Crystal, Symmetry, experiment, Functional, Result
BeZnSeTe, R3m, -, r2SCAN meta-GGA, formation energy from the elements -0.68 eV/atom
Heusler MnRh₂Sn, -, volume = 15.27 Å³/atom (diffraction), HSE12, average volume per atom 15.3 Å^3/atom